Computed values

We ran r2SCAN on CuMnO$_2$ in #2 (+0.5% [100] uniaxial strain) and found that its a is 2.892 Å, its cell parameter along the b axis is 3.129 Å, its cell length c is 5.880 Å, its theoretical density is 5.433 g/cc, its avg. NN distance r$_{NN}$ is 1.855 Å and its minimum distance from Cu to its nearest neighbors is 1.831 Å. In experiments on CuMnO2 (triclinic distorted delafossite, C-1 setting, P-1), a = 5.575, b = 2.88, c = 5.893 Å (2 K, neutron powder diffraction, on the paper's own axes). In experiments on unstrained CuMnO2 (crednerite, C2/m), the density is 5.34 g/cm³.

When F$_{12}$MnSnTl$_4$ in #166 (-1% (0001) biaxial strain) is calculated with r2SCAN, the a is 5.990 Å, the cell length c is 29.93 Å, the theoretical density is 6.531 g/cc, the avg. NN distance r$_{NN}$ is 2.143 Å, the minimum distance from Tl to its nearest neighbors is 2.993 Å and the distance from Tl to its farthest first-shell neighbor is 3.105 Å.

When ZrTaNb in P3m1 (-1.2% biaxial strain in the (0001) plane) is calculated with r2SCAN, the a is 4.698 Å, the cell length c is 3.024 Å, the theoretical density is 10.49 g/cc, the avg. NN distance r$_{NN}$ is 2.845 Å, the minimum distance from Nb to its nearest neighbors is 2.820 Å and the distance from Nb to its farthest first-shell neighbor is 3.024 Å.

When Co$_4$PtTi in #216 (-0.5% (111) biaxial strain) is calculated with PBEsol, the a is 6.570 Å, the theoretical density is 11.21 g/cc, the avg. NN distance r$_{NN}$ is 2.445 Å, the minimum distance from Co to its nearest neighbors is 2.306 Å, the distance from Co to its farthest first-shell neighbor is 2.342 Å and the strain perpendicular to the (111) plane is 0.480 %.

We ran r2SCAN on GeHf$_2$ in #140 (+1.6% (110) biaxial strain) and found that its a is 6.618 Å, its cell length c is 5.379 Å, its theoretical density is 12.12 g/cc, its avg. NN distance r$_{NN}$ is 2.789 Å, its minimum distance from Hf to its nearest neighbors is 2.822 Å and its distance from Hf to its farthest first-shell neighbor is 3.583 Å. Experiment gives unstrained GeHf2 (CuAl2 type, I4/mcm) a = 6.58, c = 5.37 Å.

When GeBrF3 in Cmc21 (at 3 GPa) is calculated with HSE06+D3, the a is 7.128 Å, the cell parameter along the b axis is 10.45 Å, the cell length c is 4.686 Å, the theoretical density is 3.986 g/cc, the avg. NN distance r$_{NN}$ is 1.800 Å and the mean first-shell distance ⟨R⟩ for the Br site is 2.197 Å.

We ran PBEsol on MnPd$_{11}$ in #71 (-1.6% (001) biaxial strain) (remark: not the ground state) and found that its a is 3.803 Å, its cell parameter along the b axis is 7.622 Å, its cell length c is 11.87 Å, its theoretical density is 11.84 g/cc, its avg. NN distance r$_{NN}$ is 2.681 Å and its minimum distance from Pd to its nearest neighbors is 2.654 Å.

We ran r2SCAN on Al$_4$Hf$_4$Ir$_4$Mn$_2$NiPt in #121 and found that its a is 6.183 Å, its cell length c is 12.56 Å, its theoretical density is 13.52 g/cc and its avg. NN distance r$_{NN}$ is 2.668 Å.

When W4Te7S in Pm (+0.75% biaxial strain in the (001) plane) is calculated with r2SCAN+D3(BJ), the a is 6.210 Å, the cell parameter along the b axis is 3.480 Å, the cell length c is 14.06 Å, the theoretical density is 9.076 g/cc, the avg. NN distance r$_{NN}$ is 2.693 Å and the minimum distance from W to its nearest neighbors is 2.514 Å.

We ran r2SCAN on MnRuV$_4$ in #123 and found that its a is 2.925 Å, its cell length c is 8.924 Å, its theoretical density is 7.827 g/cc, its avg. NN distance r$_{NN}$ is 2.536 Å, its minimum distance from Ru to its nearest neighbors is 2.575 Å and its distance from Ru to its farthest first-shell neighbor is 2.575 Å.

We ran r2SCAN on LaNiSn$_2$ in #63 and found that its a is 4.530 Å, its cell parameter along the b axis is 18.30 Å, its cell length c is 4.548 Å, its theoretical density is 7.663 g/cc, its avg. NN distance r$_{NN}$ is 2.738 Å and its minimum distance from Ni to its nearest neighbors is 2.481 Å.

When SCOC in #139 (+1% [110] uniaxial strain) is calculated with r2SCAN, the a is 3.979 Å, the cell length c is 15.72 Å, the theoretical density is 4.560 g/cc, the avg. NN distance r$_{NN}$ is 2.420 Å, the minimum distance from Cu to its nearest neighbors is 1.989 Å and the distance from Cu to its farthest first-shell neighbor is 1.989 Å. Experimentally, unstrained Sr2CuO2Cl2 (I4/mmm) has a = 3.97 Å.

When O$_{15}$SrV$_{10}$ in #64 (+2% [010] uniaxial strain) is calculated with PBEsol, the a is 11.33 Å, the cell parameter along the b axis is 9.720 Å, the cell length c is 9.233 Å, the theoretical density is 5.468 g/cc, the avg. NN distance r$_{NN}$ is 1.958 Å and the minimum distance from O to its nearest neighbors is 1.878 Å. When O15SrV10 (Cmce) is measured, a = 11.574, b = 9.915, c = 9.324 Å (diffraction, on the paper's own axes).

When AgAl$_4$ in #166 is calculated with r2SCAN, the a is 2.864 Å, the cell length c is 34.14 Å, the theoretical density is 4.432 g/cc and the avg. NN distance r$_{NN}$ is 2.809 Å.

When Cu$_2$FePd$_4$Pt$_2$ in #44 is calculated with PBEsol, the a is 3.823 Å, the cell parameter along the b axis is 8.084 Å, the cell length c is 8.007 Å, the theoretical density is 13.40 g/cc and the avg. NN distance r$_{NN}$ is 2.612 Å.

When Ge$_3$S$_2$Te$_4$ in #156 (-1% (0001) biaxial strain) is calculated with r2SCAN+rVV10, the a is 3.631 Å, the cell length c is 19.75 Å, the theoretical density is 5.835 g/cc, the avg. NN distance r$_{NN}$ is 2.649 Å, the minimum distance from Ge to its nearest neighbors is 2.475 Å and the distance from Ge to its farthest first-shell neighbor is 2.784 Å.

When Si5Ge6C in P3m1 (+0.75% uniaxial strain along [0001]) is calculated with r2SCAN, the a is 3.824 Å, the cell length c is 18.92 Å, the theoretical density is 4.075 g/cc, the avg. NN distance r$_{NN}$ is 2.299 Å, the minimum distance from C to its nearest neighbors is 2.011 Å and the distance from C to its farthest first-shell neighbor is 2.011 Å.

When Co$_2$Fe$_9$Pt in #123 is calculated with PBEsol, the a is 4.014 Å, the cell length c is 8.571 Å, the theoretical density is 9.806 g/cc and the avg. NN distance r$_{NN}$ is 2.444 Å.

We ran r2SCAN on Hg$_4$SSe$_2$Te in #160 (+1.5% (10$\bar{1}$0) biaxial strain) and found that its a is 4.362 Å, its cell length c is 43.84 Å, its theoretical density is 7.606 g/cc, its avg. NN distance r$_{NN}$ is 2.667 Å, its distance from Te to its farthest first-shell neighbor is 2.851 Å and its strain perpendicular to the (10$\bar{1}$0) plane is -1.711 %.

When BaAg2GeS3Se in P21 (-1% biaxial strain in the (100) plane) is calculated with HSE06, the a is 7.250 Å, the cell parameter along the b axis is 6.739 Å, the cell length c is 8.100 Å, the theoretical density is 5.042 g/cc, the avg. NN distance r$_{NN}$ is 2.423 Å and the minimum distance from Se to its nearest neighbors is 2.352 Å.

We ran r2SCAN on PbCd4SSe4 in R3m and found that its a is 4.052 Å, its cell length c is 49.86 Å, its theoretical density is 7.060 g/cc and its avg. NN distance r$_{NN}$ is 2.844 Å.

When Ag$_5$Ni$_3$ in #65 (spin-restricted) is calculated with PBEsol, the a is 7.708 Å, the cell parameter along the b axis is 7.795 Å, the cell length c is 3.795 Å, the theoretical density is 10.42 g/cc and the avg. NN distance r$_{NN}$ is 2.666 Å.

When MoNTa in #129 (-1% [001] uniaxial strain) is calculated with r2SCAN, the a is 3.089 Å, the cell length c is 7.751 Å, the theoretical density is 13.06 g/cc, the avg. NN distance r$_{NN}$ is 2.186 Å, the minimum distance from N to its nearest neighbors is 2.174 Å and the distance from N to its farthest first-shell neighbor is 2.246 Å. As measured, unstrained MoNTa (P4/nmm) has a = 3.081, c = 7.8 Å (diffraction).

We ran r2SCAN on Pd2AuAgSn4 in P-3m1 and found that its a is 4.182 Å, its cell length c is 11.31 Å, its theoretical density is 9.617 g/cc, its avg. NN distance r$_{NN}$ is 2.763 Å, its minimum distance from Sn to its nearest neighbors is 2.730 Å and its distance from Sn to its farthest first-shell neighbor is 2.869 Å.